Simulation summary

compound	symmetry	system	observed	theory	remark	volume [Å³/atom]
Nb2Ir3Ru3 intermetallic	P-3m1, no. 164	-	-	DFT-PBEsol	-	14.5
LiRuC2O6	R-3, no. 148	-	-	DFT-HSE06	-	9.3
uranium antimonide USb2	P4/nmm, no. 129	-	volume = 26.59 Å³/atom (diffraction)	MACE-MPA-0 (machine-learned potential)	not the ground state	26.8
MnFe2Al3 intermetallic	Cmmm, no. 65	pressurized to 2 GPa	-	DFT-PBEsol	-	11.7
CoPt4Ni3	I4/mmm	at 3 GPa	-	SevenNet-0 (machine-learned potential)	-	13.2
barium tin titanium oxide Ba2SnTiO6	P4/mmm, no. 123	P4/mmm before relaxation	-	SCAN	-	13.4
In2Au4SbBi	Fmmm	-	-	SCAN+rVV10	doubtful: it relaxed to a cell whose proportions differ from the given one's by over 8%	22.8
Ru4CoPtAl6 intermetallic	P4/mmm, no. 123	(001)-plane biaxial strain: +1%	-	PET-OMat-S (machine-learned potential)	-	13.6
Nb2O5	P-1	at 4 GPa	Nb2O5 (C2/c) at ambient pressure: volume = 11.91 Å³/atom (diffraction)	r²SCAN+D3(BJ)	-	11.9
BaSrLaTaO6	Cm, no. 8	-	-	DFT-r2SCAN	-	15.7
magnesium vanadium boride MgV2B6	P6/mmm, no. 191	-	-	DFT-r2SCAN	-	8.2
cesium copper oxide CsCuO	I4/mmm, no. 139	-	CsCuO (Ama2): volume = 25.60 Å³/atom (diffraction)	CAM-B3LYP	-	25.4
orthorhombic Mo2C	-	(100)-plane biaxial strain: +1%	-	MACE-MPA-0 (machine-learned potential)	-	12.5
hafnium tantalum molybdenum oxide HfTaMo2O8	C2/m, no. 12	-	-	DFT-PBEsol	-	11.8
Cu8Ga intermetallic	I4/mmm, no. 139	-	-	DFT-r2SCAN	-	11.8
strontium zirconium nitride SrZrN2	R-3m, no. 166	-	-	DFT-r2SCAN	-	14.6